DFT results

[r2SCAN] Ca-Ni-Pd compound CaNiPd (Imma, orthorhombic): computed E_gap = 0.00 eV
[PBE0] InAlBAs3 (Cm, monoclinic): computed E_gap = 1.68 eV
[PBEsol] AcSeCl (F-43m, cubic): computed E_gap = 3.38 eV
[HSE06] magnesium zinc indium selenide MgZn2In2Se6 (P1, triclinic), +2% biaxial strain in the (100) plane, other dimensions held: computed E_gap = 1.89 eV
[PBEsol] Ti-Os compound Ti2Os (P-3m1, trigonal): computed E_gap = 0.00 eV
[SOGGA11] SrBeSbH (P3m1, trigonal): computed E_gap = 1.50 eV
[LDA] CaB2GeO6 (R-3, rhombohedral): computed E_gap = 4.60 eV
[r2SCAN+rVV10] spinel MgV2O4, +1.6% uniaxial strain along [001] (remark: not the ground state): computed E_gap = 0.00 eV
[HISS] W-Cu compound WCu4 (R-3m, rhombohedral): computed E_gap = 0.00 eV
[PBEsol] IrNi (Pm-3m), on the lattice of IrAl: computed E_gap = 0.00 eV
[OFR2] V2Au (P-1): computed E_gap = 0.00 eV
[evGW0@r2SCAN] gallium aluminum arsenide GaAl2As3 (I-4m2, tetragonal), at 3 GPa: computed E_gap = 1.62 eV
[HSE06] Sc-Ru-Sn compound Sc2Ru3Sn (C2/m, monoclinic): computed E_gap = 0.00 eV
[BEEF-vdW] K-Cu-Ag compound K4Cu3Ag (Pmm2, orthorhombic): computed E_gap = 0.00 eV
[r2SCAN] B1 ScN: computed E_gap = 0.34 eV; vs experiment: band gap 0.9 eV
[HSE06] Zr-W-Ir compound ZrWIr6 (P4/mmm, tetragonal): computed E_gap = 0.00 eV
[HISS+SOC] potassium sodium niobium oxide K2NaNbO4 (I-4, tetragonal): computed E_gap = 6.29 eV
[HSE06] cadmium tin zinc telluride CdSnZn2Te4 (C2/m, monoclinic), +3% biaxial strain in the (010) plane, other dimensions held: computed E_gap = 0.00 eV
[revTPSS] Ca4Bi2O (I4/mmm): computed E_gap = 0.87 eV
[LDA] L12 NbRu3, +1% uniaxial strain along [001]: computed E_gap = 0.00 eV; vs experiment: unstrained NbRu3 (phase not stated): band gap 0 eV (a metal, no gap)
[evGW@r2SCAN] cadmium mercury zinc sulfide CdHg2ZnS4 (Cm, monoclinic), -1% uniaxial strain along [100]: computed E_gap = 1.39 eV
[HISS] calcium lutetium tungsten oxide Ca2LuWO6 (C2/m, monoclinic): computed E_gap = 0.00 eV
[LAK] MgInBr2Cl (P4/mmm, tetragonal), +3% uniaxial strain along [110], other dimensions held: computed E_gap = 3.29 eV
[HISS] indium telluride In3Te4 (R-3m, rhombohedral), -0.5% biaxial strain in the (0001) plane: computed E_gap = 0.00 eV
[HSE06] Sr-Au-Ga compound SrAu3Ga2 (P6/mmm, hexagonal): computed E_gap = 0.00 eV
[MS-B86bl] MgHf2B6 (P6/mmm): computed E_gap = 0.00 eV
[HSE06] Cd2ZnSeTe2 (Imm2, orthorhombic): computed E_gap = 1.47 eV
[vdW-DF3-opt2] titanium niobium tantalum nitride TiNb2Ta2N5 (P3m1, trigonal), on the lattice of TiNb2Mo2N5: computed E_gap = 0.00 eV
[HSE06+D3(BJ)] MoSSe (Cm, monoclinic), +2.25% biaxial strain in the (100) plane: computed E_gap = 1.00 eV; vs experiment: MoSSe (Janus 1H monolayer, P3m1): optical gap 1.75 eV (monolayer, 77 K, photoluminescence)
[HISS] yttrium scandium indium nitride YSc3In2N6 (P3m1, trigonal), +4.5% biaxial strain in the (10-10) plane: computed E_gap = 1.84 eV
[mBJ] tetragonal LaVO4 (I41/amd, tetragonal): computed E_gap = 3.89 eV; vs experiment: LaVO4 (monoclinic monazite, P21/c): band gap 3.5 eV (powder)
[optPBE-vdW] MoAlB MAB phase: computed E_gap = 0.00 eV; vs experiment: band gap 0 eV (metallic, no gap)